Calculated properties

crystal & symmetry & measured & method & volume per atom [Å^3/atom] \\
\hline
Ag2Au8Sb & P4/mmm & - & r²SCAN & 18.9 \\
ordered Ba$_{0.5}$Ca$_{1.5}$Zn & No. 99 & - & r²SCAN & 33.1 \\
V4FeRh4 & I4/mmm & - & r²SCAN & 13.4 \\
SiH$_2$Se & No. 52 & - & r2SCAN+rVV10 & 18.1 \\
C12H10F13IN2S & P-1 & - & r2SCAN+rVV10 & 11.1 \\
Sc$_3$MgCu$_2$ & No. 123 & - & r²SCAN & 19.2 \\
C16H12BrNO2 & P-1 & - & r2SCAN+rVV10 & 9.9 \\
K$_6$BaBr$_8$ & No. 225 & - & r2SCAN+rVV10 & 37.9 \\
YSI & No. 59 & - & r2SCAN+rVV10 & 34.0 \\
Ca$_2$CuIn$_3$ & No. 8 & - & r²SCAN & 24.7 \\
GaTi2Te4 & C2/m & - & r2SCAN+rVV10 & 26.9 \\
Rb3InP2 & P-1 & - & r2SCAN+rVV10 & 34.3 \\
CuAs$_2$F$_8$ & No. 12 & - & r2SCAN+rVV10 & 15.1 \\
BaAg$_2$Al$_2$ & No. 129 & - & r²SCAN & 23.8 \\
LaCmZr$_2$O$_7$ & No. 74 & - & r²SCAN & 14.1 \\
tantalum(V) bromide (TaBr$_5$) & No. 12 & volume = 31.43 Å³/atom (293 K, diffraction) & r2SCAN+rVV10 & 30.8 \\
Li2FeCl4 & Cmmm & - & r2SCAN+U & 19.5 \\
La3Fe2Pd2Ge4 & Immm & - & r²SCAN & 20.9 \\
C32H30CoN2O10 & P-1 & - & r2SCAN+rVV10 & 9.4 \\
cadmium tellurate (CdTeO$_4$) & No. 13 & - & r²SCAN & 12.8 \\
K3La3USe8 & R-3m & - & r2SCAN+rVV10 & 33.4 \\
Ta$_4$WIr$_5$ & No. 123 & - & r²SCAN & 15.6 \\
Pd$_2$PtAg$_2$Au$_2$ & No. 12 & - & r²SCAN & 16.3 \\
Mg$_5$RhPd$_4$ & No. 123 & - & r²SCAN & 15.5 \\